Simulation summary

1. Ti4MnSe8 (C2/m): PET-OMat-S (machine-learned potential) average volume per atom 21.2 Å³ per atom
2. C₄H₅N₃Se (P-1, No. 2), P = 4.5 GPa: rVV10 average volume per atom 9.1 Å³ per atom
3. Sn₄S₅Se₂Te (P3m1, No. 156), uniaxial strain ε = -2.25% along [11-20]: r²SCAN+D3(BJ) average volume per atom 24.6 Å³ per atom
4. germanium disulphide (P3₁21, No. 152): DFT-r2SCAN average volume per atom 23.3 Å³ per atom; vs experimental value: GeS2 (I-42d): volume = 22.88 Å³/atom (diffraction)